Simulation summary

HSE run on Cs2RbI3Br6 (C2/m) finished: atomic volume = 41.7 A^3/atom
PET-OMat-S (machine-learned potential) run on MgAgCl3 (P-31m) finished: atomic volume = 25.2 A^3/atom
GGA-PBEsol run on Nb (Cccm) finished: atomic volume = 17.9 A^3/atom [observed: Nb (Im-3m): volume 18.07 Å³/atom (diffraction)]
SevenNet-l3i5 (machine-learned potential) run on Ti5Ru6Sb (Immm) finished: atomic volume = 15.0 A^3/atom
rVV10 run on Zr4TaS10 (C2/m) finished: atomic volume = 22.4 A^3/atom
PET-OMat-S (machine-learned potential) run on PdNi3 (C2/m) finished: atomic volume = 12.0 A^3/atom
Buckingham (force field) run on anatase TiO2 (I41/amd) finished: atomic volume = 11.3 A^3/atom [observed: volume 11.17 Å³/atom (diffraction)]
GGA-PBEsol run on Rb2TeSe2 (Cmc21) finished: atomic volume = 33.1 A^3/atom
r2SCAN+D3(BJ) run on ZrPt2S2Se4 (Cm) finished: atomic volume = 21.9 A^3/atom
HSE run on ordered Mg0.25Cd0.25Zn0.25Hg0.25S (I-4) finished: atomic volume = 23.4 A^3/atom
HSE12s+SOC run on SrCa2Cu3O6 (C2/m) finished: atomic volume = 12.1 A^3/atom
GGA-PBEsol run on SrPtAs (P-6m2) finished: atomic volume = 23.1 A^3/atom
PET-OMat-S+D3(BJ) (machine-learned potential) run on TiBr2 (Cm) finished: atomic volume = 22.3 A^3/atom
HSE run on Li4Sc3InTe8 (C2/m) finished: atomic volume = 25.8 A^3/atom
SevenNet-l3i5 (machine-learned potential) run on ordered MgPbTe0.75S0.25Se (P1) finished: atomic volume = 27.2 A^3/atom
r²SCAN run on Ag3VSe4 (P-43m) (remark: doubtful: two programs disagree under PBEsol) finished: atomic volume = 29.2 A^3/atom
GGA-PBEsol run on Mg4SeTe3 (Amm2) finished: atomic volume = 31.5 A^3/atom
SevenNet-0 (machine-learned potential) run on Ti4CO (I41md) finished: atomic volume = 12.7 A^3/atom
r²SCAN run on Mn2Fe2Co3 (I4/mmm) finished: atomic volume = 11.3 A^3/atom
HSE run on Hf4Bi3Sb5 (Fmm2) finished: atomic volume = 25.0 A^3/atom
HSE run on TaIrCu2Ni2 (Imm2) finished: atomic volume = 12.3 A^3/atom
r²SCAN run on ordered ZrNi2In0.5Ga0.5 (P-3m1) finished: atomic volume = 15.2 A^3/atom
GGA-PBEsol run on MnFe5CoGe (Pm) finished: atomic volume = 11.1 A^3/atom
GGA-PBEsol run on ordered AgCu2AsSe1.5S2.5 (Cm) finished: atomic volume = 20.2 A^3/atom
GGA-PBEsol run on NbCrTe5 (P21/m) finished: atomic volume = 26.1 A^3/atom
GGA-PBEsol run on Ir2Rh3Pt2 (C2/m) finished: atomic volume = 14.1 A^3/atom
MACE-MPA-0 (machine-learned potential) run on MnZnCr3AlSe8 (R3m) finished: atomic volume = 21.5 A^3/atom
r2SCAN+D4 run on Sr3GaO (Pm-3m) finished: atomic volume = 26.6 A^3/atom
MACE-MPA-0 (machine-learned potential) run on LiLaNiSn (F-43m) finished: atomic volume = 19.6 A^3/atom
r2SCAN+D3(BJ) run on ordered HfTaTe1.5S0.5Se2 (Cm) finished: atomic volume = 25.3 A^3/atom
SCAN+rVV10 run on Sn2TaSe6 (R-3) finished: atomic volume = 26.1 A^3/atom
GGA-PBEsol run on Mo6Cr7 (R-3m) finished: atomic volume = 13.2 A^3/atom